Simulation summary

| crystal | symmetry | case | theory | remark | result | measured |
|---|---|---|---|---|---|---|
| Cd2Sn2AsSb3 | C2 | +1.5% uniaxial strain along [100] | DFT-PBEsol | - | average volume per atom 33 A^3/atom | - |
| CdZn3O4 | R3m | - | r2SCAN+D3(BJ)-ATM | - | average volume per atom 13 A^3/atom | - |
| Ca6S5Se | C2/m, #12 | pressurized to 8 GPa | DFT (LDA) | - | calculated band gap 1.8 eV | - |
| RbLiZnF6 | P312, #149 | - | vdW-DF-C09 | - | K0 28 GPa | - |
| Zr3PdPt2Zn3In3 | Imm2, #44 | pressurized to 10 GPa | DFT (LDA) | - | electronic DOS in a window of about ±0.4 eV centered on the Fermi energy 0.362 states/eV per atom | - |
| orthorhombic perovskite strontium zirconium oxide | Pnma, #62 | biaxial ε∥ = -1%, (001) plane | DFT (r2SCAN) | - | average volume per atom 14 A^3/atom | unstrained SrZrO3 (Pnma): volume 13.79 Å³/atom (diffraction) |
| TiIrRuGe | I-4m2, #119 | - | DFT-PBEsol | without LO-TO splitting | maximum zone-center phonon frequency (no LO-TO splitting) 258 cm⁻¹ | - |
| PtZn2Cu | Cmmm, #65 | - | PET-OMat-S (machine-learned potential) | without LO-TO splitting | maximum zone-center phonon frequency (no LO-TO splitting) 225 cm⁻¹ | - |
| Bi3SbSe2Te4 | R3m, #160 | - | r2SCAN+D3(BJ) | - | lowest optical phonon frequency at Γ (imaginary shown as negative) 15.93 cm⁻¹ | - |
| CsAuZnSe2 | Cmme, #67 | - | r2SCAN+D4 | - | average volume per atom 29 A^3/atom | - |
| Cu2SiS3 | Cmc21, #36 | biaxial ε∥ = +2.25%, (010) plane | DFT-PBEsol | - | lowest optical phonon frequency at Γ (imaginary shown as negative) 70.58 cm⁻¹ | - |
| W2Al | P-3m1, #164 | - | DFT-PBEsol | - | K0 244 GPa | - |
| Nb2AlC | R-3m, #166 | biaxially strained by +3% in the (0001) plane, cell otherwise fixed | optB88-vdW | - | electronic DOS in a window of about ±0.2 eV centered on the Fermi energy 0.549 states/eV per atom; ⟨vF⟩ 4.098 10⁵ m/s | - |
| ordered In0.4Sc0.2Al0.4N | R3m, #160 | - | DFT-PBEsol | - | elastic stiffness coefficient c13 91.91 GPa; elastic stiffness coefficient c33 312.6 GPa; elastic stiffness coefficient c44 44.47 GPa; Poisson's ratio (Hill) 0.328; speed of sound (longitudinal, polycrystalline) 6.908 km s⁻¹; polycrystalline shear wave velocity 3.499 km s⁻¹ | - |
| B2 AuMg | Pm-3m, #221 | - | HSE12 | - | electronic DOS in a window of about ±0.4 eV centered on the Fermi energy 0.220 states/eV per atom; maximum zone-centre vibrational frequency of the computational cell 252.9 cm⁻¹ | - |
| cuprous selenide (Cu2Se) | P43212, #96 | in the unit cell of Cu2S | DFT-PBEsol | - | mean nearest-neighbour distance 2.306 Å; average of the 6 shortest interatomic distances from the Se site 2.326 Å | - |
| V3PtN | Pm-3m | - | LAK | - | average volume per atom 12 A^3/atom | - |
| indium sulphide (In2S3) | R-3c, #167 | biaxially strained by +1% in the (10-10) plane, cell otherwise fixed | AM05 | - | calculated band gap 0.2 eV | unstrained In2S3 (I41/amd): band gap 2.12 eV (powder, optical characterisation) |
| IrAgCu2Al4 | Cmm2, #35 | in the unit cell of IrCoCu2Al4 | DFT (r2SCAN) | - | electronic DOS in a window of about ±0.2 eV centered on the Fermi energy 0.266 states/eV per atom | - |
| Sr2TaNO3 | Cmcm | -1.2% biaxial strain in the (010) plane | DFT (r2SCAN) | - | average volume per atom 15 A^3/atom | - |
| CdGaAsTe | R3m, #160 | - | DFT (r2SCAN) | - | ρ 5.621 g/cm3; mean nearest-neighbour distance 2.591 Å; unit-cell parameter a 4.241 Å; unit-cell parameter c 21.89 Å; average of the 4 shortest interatomic distances from the Te site 2.753 Å | - |
| Sr2HfPtO6 | C2/m | -1.5% biaxial strain in the (001) plane | DFT (r2SCAN) | - | maximum distance from Pt to its first-shell neighbors 2.003 Å; strain perpendicular to the (001) plane 1.490 % | - |
| SnGe5N8 | Pm | - | hybrid DFT (HSE06) | - | electron effective mass 0.25 m_0 | - |
| ordered CaZn2Al0.5Ga1.5 | C222, #21 | - | DFT (r2SCAN) | - | average volume per atom 19 A^3/atom | - |
| TlHgRhI6 | P312, #149 | - | DFT (r2SCAN) | - | hole effective mass mh* harmonically averaged over directions 0.821 m_0 | - |
| Hf2CrN3 | Immm, #71 | biaxial ε∥ = -0.75%, (001) plane | MACE-MPA-0 (machine-learned potential) | - | average volume per atom 11 A^3/atom | - |
| TiMoCAs | P-6m2 | on the lattice of TiNbCAs | DFT-PBEsol | - | bulk resistivity at room temperature 56 micro-ohm cm | - |
| ordered In0.25Ga0.75P0.75Sb0.25 | Pm, #6 | - | DFT (r2SCAN) | - | E_f -0.3 eV per atom | - |
| SrGeN2 | I-42d, #122 | - | DFT-PBEsol | - | static dielectric constant ε0 15 | - |
| In3BAs4 | Pmm2, #25 | - | DFT-PBEsol | - | lowest optical phonon frequency at Γ (imaginary shown as negative) 41.06 cm⁻¹ | - |
| GaIn3N3As | P3m1, #156 | - | HSE12s | without LO-TO splitting | maximum zone-center phonon frequency (no LO-TO splitting) 634 cm⁻¹ | - |
| Sr2Ga2Al | Immm, #71 | - | MACE-MPA-0 (machine-learned potential) | doubtful: it relaxed to a cell whose proportions differ from the given one's by over 8% | K0 33 GPa | - |